First-principles data

At the r2SCANh level, RbCrTe2 (space group C2/c) shows a magnetic moment of 0.00 μB per atom.
At the r²SCAN level, Pb2ZrSnO6 (space group P4/mmm) shows a median energy of the optical transitions of 6.475 eV.
At the GGA-PBEsol level, orthorhombic Fe8InGaAl6 (space group Fmmm, No. 69) (ferromagnetic order) shows a magnetic moment of 0.36 μB per atom.
At the SevenNet-l3i5 (machine-learned potential) level, Li4RhO4 (space group I4/m) shows a volume of 10.8 Å³ per atom.
According to r²SCAN, hcp indium (space group P6$_3$/mmc) has a volume of 26.5 Å³ per atom. In experiments on In (I4/mmm), the volume is 26.14 Å³/atom (diffraction).
At the GGA-PBEsol level, Cu$_7$Sn$_3$ (space group C2/m) ([001] axis strained uniaxially by -1.5%) shows a volume of 14.6 Å³ per atom.
According to HSE, LiSn$_2$Cl$_5$ (space group P1) (+2% isotropic strain within the (001) plane) has a theoretical smallest direct gap of 3.370 eV.
According to GGA-PBEsol, FeCo$_3$Al$_2$ (space group P4/mmm) ([001] axis strained uniaxially by -0.5%) (remark: doubtful) has a spin polarisation near the Fermi level of 21.41 %.
At the r2SCAN+D3(BJ) level, Hf$_3$TiS$_4$Se$_4$ (space group P-3m1) shows a formation energy of -1.66 eV per atom.
According to r²SCAN, Pb$_3$MgSe$_4$ (space group R-3m) ([1-100] axis strained uniaxially by -1.5%) has a volume of 27.0 Å³ per atom.
According to MACE-MPA-0 (machine-learned potential), Zn$_5$HgO$_6$ (space group C2/m) has a volume of 11.1 Å³ per atom.
According to r²SCAN, Cr$_6$InSi (space group Pm-3) (+1% isotropic strain within the (001) plane) has a density of states within about 0.2 eV of the Fermi level of 0.637 states/eV per atom, an energy relative to the unstrained cell of 2.843 meV/atom and a mean in-plane stress, positive in tension of 3.489 GPa.
At the optB88-vdW level, CBrN (space group Pmmn) (-1.6% isotropic strain within the (010) plane) shows a theoretical smallest direct gap of 4.989 eV.
According to HSE, Ba4GeBr10 (space group I4/m) has a density of 4.349 g/cm³, a mean distance to the nearest neighbour of 3.187 Å, a lattice constant a of 11.96 Å, a lattice constant c of 7.584 Å and a mean distance from the Ge site to its 8 nearest neighbours of 3.108 Å.
According to GAM, Ga$_4$N$_2$PAs (space group P3m1) (P3m1 chemical order, 30% hetero-pairs) (remark: doubtful: it includes the strain energy of another functional's geometry) has an energy relative to the P3m1 order with 40% unlike pairs of -8.205 meV/atom.
According to r²SCAN, TaNbN2 (space group P-3m1) (+0.75% biaxial strain in the (11-20) plane) has a volume of 10.9 Å³ per atom.